First-principles data

Li3Rh2 (space group Pnma) was studied in r²SCAN+rVV10 (remark: the magnetic order is undecided), where its highest magnetic moment on any atom equals 0.53 μ_B, its magnetization equals 0.00 T, its unsigned degree of spin polarisation at EF equals 0.0 % and its energetic preference for ferromagnetism over the lowest-lying alternative ordering equals -2 meV per magnetic atom.

Within r²SCAN, WMnB2 (space group Amm2) is found to have a highest magnetic moment on any atom of 2.60 μ_B, a magnetization of 0.00 T, an unsigned degree of spin polarisation at EF of 0.0 % and an energetic preference for ferromagnetism over the lowest-lying alternative ordering of -53 meV per magnetic atom.

Within r²SCAN, Ni5Sb (space group C2/m) (remark: the magnetic order is undecided) is found to have a highest magnetic moment on any atom of 0.50 μ_B, a magnetization of 0.26 T, an unsigned degree of spin polarisation at EF of 49 % and an energetic preference for ferromagnetism over the lowest-lying alternative ordering of 3 meV per magnetic atom.

Within r²SCAN+rVV10, Ca2RuO3Br (space group Cmcm, #63) is found to have a highest magnetic moment on any atom of 0.57 μ_B, a magnetization of 0.00 T and an energetic preference for ferromagnetism over the lowest-lying alternative ordering of -45 meV per magnetic atom.

the silver cobalt fluoride AgCoF3 (space group C2/c, #15) was studied in r²SCAN+U, where its highest magnetic moment on any atom equals 2.63 μ_B, its magnetization equals 0.00 T and its energetic preference for ferromagnetism over the lowest-lying alternative ordering equals -34 meV per magnetic atom.

Ba2Mn2As2O (space group P-4m2) was studied in r²SCAN, where its highest magnetic moment on any atom equals 3.94 μ_B, its magnetization equals 0.00 T and its energetic preference for ferromagnetism over the lowest-lying alternative ordering equals -459 meV per magnetic atom.

the Cs-Mn-Bi compound CsMnBi (space group P4/nmm, #129) was studied in r²SCAN, where its highest magnetic moment on any atom equals 4.40 μ_B, its magnetization equals 0.00 T and its energetic preference for ferromagnetism over the lowest-lying alternative ordering equals -188 meV per magnetic atom. Measurements on it find an ordered moment of 4.33 μB (powder, for Mn, 8.5 K, neutron diffraction).

Within r²SCAN+U, KFeO2 (potassium monoferrite) (space group C2/c, #15) is found to have a highest magnetic moment on any atom of 3.67 μ_B, a magnetization of 0.00 T and an energetic preference for ferromagnetism over the lowest-lying alternative ordering of -109.3 meV per magnetic atom. When KFeO2 (Pbca) is measured, the ordered moment is 3.91 μB (for Fe).

Tl2Fe2Cr2O11 (space group R3m) was studied in r²SCAN+U, where its highest magnetic moment on any atom equals 3.84 μ_B, its magnetization equals 0.00 T and its energetic preference for ferromagnetism over the lowest-lying alternative ordering equals -205 meV per magnetic atom.

the manganese scandium selenide MnSc2Se4 (space group Cmmm, #65) was studied in r²SCAN+rVV10 (remark: the magnetic order is undecided), where its highest magnetic moment on any atom equals 4.25 μ_B, its magnetization equals 0.00 T, its unsigned degree of spin polarisation at EF equals 0.0 % and its energetic preference for ferromagnetism over the lowest-lying alternative ordering equals -2 meV per magnetic atom. In experiments on MnSc2Se4 (Fd-3m), the ordered moment is 3.57 μB (for Mn, 1.25 K, neutron powder diffraction) and the saturation moment per atom is 0.6786 μB (single crystal, in a saturating field, 0.5 K, pulsed-field magnetization to 23 T).

Within r²SCAN+U, the manganese titanium technetium oxide Mn2TiTcO6 (space group R3, #146) is found to have a highest magnetic moment on any atom of 4.11 μ_B, a magnetization of 0.74 T and an energetic preference for ferromagnetism over the lowest-lying alternative ordering of -134 meV per magnetic atom.

PbMn2GeO6 (space group R3, #146) was studied in r²SCAN+rVV10, where its highest magnetic moment on any atom equals 4.02 μ_B, its magnetization equals 0.00 T and its energetic preference for ferromagnetism over the lowest-lying alternative ordering equals -16 meV per magnetic atom.

Within HSE06+D3, the manganese copper phosphide MnCuP (space group P4/nmm, #129) is found to have a highest magnetic moment on any atom of 4.04 μ_B, a magnetization of 0.00 T and an energetic preference for ferromagnetism over the lowest-lying alternative ordering of -257 meV per magnetic atom.

Within r²SCAN+rVV10, LiCuFe2Se4 (space group I-4) is found to have a highest magnetic moment on any atom of 3.45 μ_B, a magnetization of 0.00 T and an energetic preference for ferromagnetism over the lowest-lying alternative ordering of -421 meV per magnetic atom.

the rubidium iron sulfide RbFeS2 (space group C2/c, #15) was studied in r²SCAN+rVV10, where its highest magnetic moment on any atom equals 3.24 μ_B and its magnetization equals 0.00 T. In experiments on it, the ordered moment is 1.83 μB (for Fe, ordered moment quoted from Bronger and co-workers).

RaNiMn2O6 (space group C2/m) was studied in r²SCAN (remark: the magnetic order is undecided), where its highest magnetic moment on any atom equals 2.53 μ_B, its magnetization equals 0.34 T and its energetic preference for ferromagnetism over the lowest-lying alternative ordering equals -30 meV per magnetic atom.

the lithium iron selenide LiFeSe2 (space group Pc, #7) was studied in r²SCAN, where its highest magnetic moment on any atom equals 3.48 μ_B, its magnetization equals 0.00 T and its energetic preference for ferromagnetism over the lowest-lying alternative ordering equals -250 meV per magnetic atom.

the potassium thallium ruthenium fluoride KTlRuF6 (space group I-4m2, #119) was studied in r²SCAN, where its highest magnetic moment on any atom equals 1.15 μ_B and its magnetization equals 0.00 T.

Within r²SCAN+U, NiMn2O4 (nickel manganite) (space group Fdd2, #43) is found to have a highest magnetic moment on any atom of 3.32 μ_B, a magnetization of 0.00 T and an energetic preference for ferromagnetism over the lowest-lying alternative ordering of -57.5 meV per magnetic atom. When NiMn2O4 (phase not stated) is measured, the saturation moment per atom is 0.25 μB (4.2 K, cation distribution parameter y = 0.93).

CsCrF5 (space group Pnma) was studied in r²SCAN+rVV10, where its highest magnetic moment on any atom equals 1.58 μ_B, its magnetization equals 0.00 T and its energetic preference for ferromagnetism over the lowest-lying alternative ordering equals -9 meV per magnetic atom.

YCo3 (space group R-3m) was studied in r²SCAN, where its highest magnetic moment on any atom equals 1.87 μ_B, its magnetization equals 0.80 T, its unsigned degree of spin polarisation at EF equals 51 % and its energetic preference for ferromagnetism over the lowest-lying alternative ordering equals 62 meV per magnetic atom. When YCo3 (R-3m) is measured, the ordered moment is 0.8 μB (single crystal, for Co, polarised neutron diffraction) and the saturation moment per atom is 0.38 μB (crystalline, average Co moment).

Ni3O2(AsO4) (space group P-1) was studied in r²SCAN+U (remark: the magnetic order is undecided), where its highest magnetic moment on any atom equals 1.68 μ_B, its magnetization equals 0.00 T, its unsigned degree of spin polarisation at EF equals 0.0 % and its energetic preference for ferromagnetism over the lowest-lying alternative ordering equals -4 meV per magnetic atom.

the thallium iron oxide TlFeO2 (space group R32, #155) was studied in r²SCAN+U, where its highest magnetic moment on any atom equals 3.67 μ_B, its magnetization equals 0.00 T and its energetic preference for ferromagnetism over the lowest-lying alternative ordering equals -316 meV per magnetic atom.

the copper iron chloride CuFeCl6 (space group P2/c, #13) was studied in r²SCAN+U, where its highest magnetic moment on any atom equals 3.85 μ_B, its magnetization equals 0.00 T and its energetic preference for ferromagnetism over the lowest-lying alternative ordering equals -2 meV per magnetic atom.